Calculated properties

formula	symmetry	system	method	remark	volume per atom [Å³ per atom]	observed
monoclinic HgCd2F6	C2/c	-	DFT-PBEsol	-	13.5	-
Ti3NiSi4	Pm	-4.5% biaxial strain in the (100) plane	DFT-PBEsol	-	13.0	-
L10 NiCo	-	-	DFT-r2SCAN	-	10.6	-
orthorhombic In2Mn3Re3C2	Pmmm	-	DFT-r2SCAN	not the ground state; doubtful	13.8	-
Sn3Ge2	P4/mbm	-0.5% uniaxial strain along [110]	DFT-r2SCAN	-	24.0	-
Zr3W3C5	Cm	-	DFT-r2SCAN	-	12.5	-
monoclinic ordered Sn0.5Si0.5O2	C2/m	-	DFT-r2SCAN	-	18.8	-
Sr2BiTaO6	P21/c	-	DFT-PBEsol	-	14.6	-
hexagonal ordered Mg0.5Zn0.5	P6_3/mmc	-	DFT-PBE	-	18.2	-
rhombohedral B2NP	R3m	-	DFT (LDA)	-	8.5	-
Ga2B2N3P	Pmm2	-	PBE+D3(BJ)	-	11.0	-
orthorhombic ReMo3S8	Pmm2	(010) in-plane biaxial strain of -2%	r2SCAN+D3(BJ)	-	17.3	-
cubic perovskite calcium tin oxide	Pm-3m	-	DFT-PBE	-	13.4	volume = 12.28 Å³/atom (diffraction)
rhombohedral BaTiO3	R3m	-1.2% biaxial strain in the (0001) plane	vdW-DF-cx	-	12.6	unstrained BaTiO3 (R3m): volume = 12.83 Å³/atom (diffraction)
14H-silicon carbide	P3m1	(10-10) in-plane biaxial strain of -1.5%	Vashishta (force field)	-	10.1	unstrained SiC (P3m1): volume = 10.35 Å³/atom (diffraction)
CdZnSSe	P3m1	+2.4% uniaxial strain along [0001]	PET-OMAD-S (machine-learned potential)	-	23.7	-